Simulation summary

- Fe3Co3Si2 (R3m, #160), +1% biaxial strain in the (0001) plane: BLYP magnetic moment 1.31 μB/atom [expt.: unstrained Fe1.5Co1.5Si (alloy, Fm-3m): saturation moment per atom = 1.405 μB (1.8 K, SQUID magnetometry)]
- Co3NiSiPb (P3m1, #156), -1% uniaxial strain along [0001]: PBE magnetic moment 0.39 μB/atom
- BaFe2P2Cl2 (C2/m): PBEsol+U magnetic moment 0.69 μB/atom
- CrTiCN (Cm, #8): HSE06 magnetic moment 0.00 μB/atom
- Na2Mn3InO8 (R-3m, #166): r2SCAN magnetic moment 0.71 μB/atom
- VAsBr, two-dimensional (2D) nanosheet: LDA magnetic moment 0.33 μB/atom
- NiFeF5 (C2/c, #15): r2SCAN magnetic moment 0.43 μB/atom
- chromous fluoride (P21/c, #14), +1.2% biaxial strain in the (100) plane: r2SCAN+rVV10 magnetic moment 1.33 μB/atom
- Fe4AsPCl2 (P4mm), spins alternating (100) planes: vdW-DF-cx magnetic moment 0.11 μB/atom
- Cr2F3Cl3, two-dimensional (2D) nanosheet, +0.8% uniaxial strain in its plane, at right angles to a shortest lattice vector: PBE magnetic moment 0.75 μB/atom
- nickelous chloride (Fm-3m, #225): LDA magnetic moment 0.67 μB/atom
- Rb2InNiF6 (Fm-3m, #225): PBE+U magnetic moment 0.12 μB/atom
- NaNiSnO4 (Pmc21, #26): PBE+U magnetic moment 0.14 μB/atom
- Ti4FeIr2Co (R-3m, #166): RPBE magnetic moment 0.29 μB/atom
- AgFeF4 (Cmmm, #65), -1.5% uniaxial strain along [100]: PBEsol magnetic moment 0.00 μB/atom
- ScMnCo (Imma, #74), +3.38% shear strain between [010] and [001]: BLYP (remark: not the ground state) magnetic moment 0.40 μB/atom
- KNaNiF4 (Fmm2, #42): PBEsol magnetic moment 0.00 μB/atom
- FePd3 (P4/mmm): PBEsol (remark: not the ground state) magnetic moment 0.98 μB/atom [expt.: FePd3 (Cu3Au type, Pm-3m): saturation moment per atom = 1 μB (approximate value)]
- Ni6MnSe8 (Fm-3m, #225): PBE magnetic moment 0.18 μB/atom
- Ba2V3O9 (P21): PBE+U magnetic moment 0.07 μB/atom
- GdAu3Al7 (R-3c, #167): r2SCAN magnetic moment 0.64 μB/atom
- Ag3Co3Sn2 (R3m, #160), spins ferromagnetic: PBEsol magnetic moment 0.36 μB/atom
- NaTiNBr (R3m, #160), -1.5% biaxial strain in the (0001) plane: PBEsol magnetic moment 0.21 μB/atom
- hcp cobalt metal (P63/mmc, #194), -0.8% biaxial strain in the (0001) plane: PBE magnetic moment 1.58 μB/atom [expt.: unstrained Co (P63/mmc): saturation moment per atom = 1.72 μB (single crystal, Magnetization curves down to 2.4 K)]